DFT results

crystal, space group, case, functional, remark, result, lab value
ordered Cd0.75Zn0.25Te, "Cm, No. 8", -, HSEsol, -, electron effective mass 0.10 m_0, -
In3Al2P5, C2/m, -, PET-MAD-S 1.6 (machine-learned potential), -, polycrystalline shear modulus in the Voigt-Reuss-Hill approximation 56.03 GPa; VRH Young's modulus 138.9 GPa; Poisson's ratio νH in the Hill approximation 0.240; polycrystalline P-wave velocity 5.785 km/s; vt (polycrystal) 3.384 km/s; Debye temperature from elastic constants 420.3 K, -
LiTl2TiCl6, "P-3m1, No. 164", "(10-10)-oriented surface, 17.8 Å slab", LDA, -, electronic density of states near the Fermi level (within about 0.2 eV) 0.706 states/eV per atom; spin polarization ratio near the Fermi energy 99.98 %; maximum site-projected spin moment 0.833 Bohr magnetons, -
HfZrNi2Ge4, "P4mm, No. 99", "W on the Zr site (W_{Zr}), substitution level 1/4", r2SCAN+rVV10+SOC, -, electronic density of states near the Fermi level (within about 0.4 eV) 0.594 states/eV per atom, -
ZnCN2, I-42d, "(110) surface, 9.3 Å film", EV93, -, E_vac − E_VBM 5.67 eV, -
LiLa2O3H, "Immm, No. 71", "(010)-oriented surface, 5.6 Å slab", N12-SX, doubtful: it includes the strain energy of another functional's geometry, γ_surf 1.15 J/m2, -
InAl2NAs2, I-4m2, "neutral As vacancy, 30-atom cell, from the pure elements", HSE06, doubtful: it includes the strain energy of another functional's geometry, formation enthalpy 1.32 eV, -
Ti8AlSb2, "C2/m, No. 12", -, PBEsol, -, minimum atomic pair distance r_min 2.728 Å, -
barium indate, "C2/m, No. 12", -, r²SCAN, -, cell volume per atom 17.2 A^3/atom, Ba2In2O5 (Ima2): volume = 16.97 Å³/atom (diffraction)
Al3B2As5, "Cm, No. 8", "P on the As site (P_{As}) (next to 2 Al and 2 B), substitution level 1/25", r²SCAN, -, ΔE_sub -0.21 eV, -
Zr4N, "Pm-3m, No. 221", "C on the N site (C_{N}), substitution level 1/8", HSE06, -, ΔE_sub 2.15 eV, -
Zn2STe, I-42d, -, PET-MAD-S 1.6+D3(BJ) (machine-learned potential), -, cell volume per atom 23.3 A^3/atom, -
RhZnSb, F-43m, "neutral Sb vacancy, 24-atom cell", PBEsol, -, electronic density of states near the Fermi level (within about 0.4 eV) 0.529 states/eV per atom, -
CdZn3Se2Te2, "Cm, No. 8", "(010)-oriented surface, 6.3 Å slab", HISS, -, E_vac − E_VBM 6.42 eV, -
TiRhCuSn, "F-43m, No. 216", -, PET-OMat-S (machine-learned potential), -, lowest zone-center optical phonon frequency (negative if imaginary) 100.6 cm^-1, -
Ta16Ru2C9, "R3m, No. 160", dopants on mutually distant sites, PET-OMAD-S (machine-learned potential), -, pair binding energy (negative = bound) -0.062 eV, -
BaIrP, "Cmce, No. 64", "(001)-oriented surface, 7.7 Å slab", HSE06, -, calculated lowest direct bandgap 0.413 eV, -
NbIrNi4, "F-43m, No. 216", "neutral Ir on the Nb site (Ir_{Nb}), periodic cell with 24 atoms", mBEEF, -, electronic density of states near the Fermi level (within about 0.4 eV) 0.775 states/eV per atom; spin polarization ratio near the Fermi energy -23.02 %; M_tot per cell 9.696 Bohr magnetons; maximum site-projected spin moment 0.566 Bohr magnetons, -
Hf2MoPd, "Fm-3m, No. 225", "(110)-oriented surface, 4.6 Å slab", r²SCAN, -, γ_surf 2.04 J/m2, -
SbBrCl3, "P1, No. 1", "neutral Cl on the Br site (Cl_{Br}) (site 1 of 2), 30-atom cell, μi = μi(pure element)", r2SCAN+D4, -, formation enthalpy -0.26 eV, -
LiCo2Si, "Fm-3m, No. 225", -, PBEsol, doubtful, electronic density of states near the Fermi level (within about 0.4 eV) 0.688 states/eV per atom, -
RbUO3, "Pm-3m, No. 221", -, PBEsol+U, -, cell volume per atom 16.2 A^3/atom, volume = 16.15 Å³/atom (diffraction)
Sr2PdCuAs2, "P-6m2, No. 187", "(11-20)-oriented surface, 8.4 Å slab", HSE06, doubtful: it includes the strain energy of another functional's geometry, γ_surf 0.95 J/m2, -
K2LiGaP2, Ibam, -, PET-OMAD-S (machine-learned potential), -, cell volume per atom 22.7 A^3/atom, -